{"compound": "SnTiHf2S8", "space_group": "No. 10", "method": "PET-OMAD-S+D3(BJ) (machine-learned potential)", "remark": "without LO-TO splitting", "top optical phonon [cm-1]": 347}
{"compound": "SnGeF4", "space_group": "P21", "system": "sheet, 1 layer", "method": "rVV10", "ionization energy [eV]": 6.48}
{"compound": "W3S5Te", "space_group": "Cm", "method": "PBE+D3(BJ)", "mean spacing of the layers [Å]": 6.293}
{"compound": "TiTaSr2O6", "space_group": "No. 225", "method": "PBEsol", "energy of formation [eV/atom]": -3.18}
{"compound": "WNbSSe3", "space_group": "No. 156", "method": "PBE+D3(BJ)", "remark": "doubtful", "density of states within about 0.4 eV of the Fermi level [states/eV per atom]": 0.411}
{"compound": "ordered Ga0.5Al0.5P", "space_group": "No. 160", "system": "neutral Ga-on-P antisite (Ga_P) (next to 3 Al and 1 Ga), 28-atom cell", "method": "PBEsol", "mean outward shift of the defect site's first shell of neighbours [Å]": 0.102, "largest shift of a host atom [Å]": 0.122}
{"compound": "Pb2CGe", "space_group": "No. 160", "system": "(11-20) facet, 8.2 Å film", "method": "PBE", "mean distance to the nearest neighbour [Å]": 2.262, "distance between the film's outermost nuclei [Å]": 6.285, "shortest distance between two atoms [Å]": 1.947}
{"compound": "FePtNi", "space_group": "P3m1", "method": "EAM (force field)", "shear modulus (Hill average) [GPa]": 47.60, "Young's modulus (Hill average) [GPa]": 130.6, "elastic constant C11 [GPa]": 272.6, "elastic constant C12 [GPa]": 147.2, "elastic constant C13 [GPa]": 109.1, "elastic constant C33 [GPa]": 261.3}
{"compound": "Al6NiRu", "space_group": "No. 187", "system": "neutral Al vacancy (V_Al) (next to 3 Ru), 32-atom cell, from the pure elements", "method": "PBE", "remark": "doubtful: it includes the strain energy of another functional's geometry", "defect formation energy [eV]": 0.99}
{"compound": "delta-hafnium mononitride", "system": "S at the N position (S_N), 1 in 16", "method": "LDA", "density of states within about 0.4 eV of the Fermi level [states/eV per atom]": 0.299}
{"compound": "Cr3AlCd2S8", "space_group": "No. 166", "method": "PBE", "shear modulus (Hill average) [GPa]": 33.17, "Young's modulus (Hill average) [GPa]": 87.60, "highest zone-centre vibration of the computed cell [cm⁻¹]": 386.1, "largest spin moment on one atom [μB]": 2.709, "energy of mixing from CdCr2S4 and CdAl2S4 in the Fd-3m structure [meV/atom]": -2.285, "Poisson's ratio (Hill average)": 0.321}
{"compound": "Ca2AsCl", "space_group": "No. 156", "system": "S at the Cl position (S_Cl), 1 in 9", "method": "PET-OMAD-S (machine-learned potential)", "substitution energy [eV]": 1.18}
{"compound": "Mo3WGe4Si4", "space_group": "No. 99", "system": "neutral W-on-Mo antisite (W_Mo) (next to 5 Ge and 5 Si), 24-atom cell", "method": "r2SCAN", "mean outward shift of the defect site's first shell of neighbours [Å]": 0.001, "largest shift of a host atom [Å]": 0.004}
{"compound": "t-zirconium dioxide", "system": "(1 0 0) facet, 3.6 Å film", "method": "PBE", "mean distance to the nearest neighbour [Å]": 1.987, "distance between the film's outermost nuclei [Å]": 1.884, "shortest distance between two atoms [Å]": 1.987}
{"compound": "aluminium phosphide (AlP)", "system": "thin (110)-oriented layer, about 8 Å thick, with As for the outermost P", "method": "HSE06", "ionization energy [eV]": 5.95}
{"compound": "Al2NiRu", "space_group": "No. 123", "system": "(1 1 0) facet, 8.4 Å film", "method": "PBEsol", "work function [eV]": 4.87}
{"compound": "Mo2WS3Se3", "space_group": "No. 8", "system": "2D slab, 1 layer", "method": "PBE+D3(BJ)", "remark": "doubtful", "electron affinity [eV]": 3.70}
{"compound": "BiSbTa2Se8", "system": "2D slab", "method": "WC", "density of states within about 0.4 eV of the Fermi level [states/eV per atom]": 0.290}
{"compound": "wurtzite BN", "system": "Zn substituting for B, 1 in 24", "method": "PBE", "lattice constant a [Å]": 2.582, "lattice constant c [Å]": 4.272, "mean distance from the doped site to its 4 nearest neighbours [Å]": 1.843, "change in volume per atom [%]": 3.446}
{"compound": "3R graphite (carbon)", "system": "neutral vacancy (V_C), under -0.75% of biaxial strain in the (0001) plane, 32-atom cell", "method": "HSE03", "remark": "doubtful", "net spin moment of the cell [μB]": 0.000}
{"compound": "CuAl", "space_group": "No. 123", "method": "PET-OMat-S (machine-learned potential)", "volume [Å³/atom]": 13.3, "lab value": "CuAl (C2/m): volume 14.03 Å³/atom (diffraction)"}
{"compound": "CeZnSbO", "space_group": "P4/nmm", "system": "(100) surface, 4.1 Å film", "method": "PBEsol", "remark": "doubtful", "density of states within about 0.2 eV of the Fermi level [states/eV per atom]": 1.669}
{"compound": "lutetium nickel borocarbide (LuNi2B2C)", "space_group": "No. 139", "method": "SCAN", "calculated band gap [eV]": 0.00, "lab value": "band gap 0 eV (a metal, no gap)"}
{"compound": "Al3As2Sb", "space_group": "No. 156", "system": "(11-20) facet, 8.3 Å film", "method": "CHGNet 0.3.0 (machine-learned potential)", "surface energy [J/m2]": 0.36}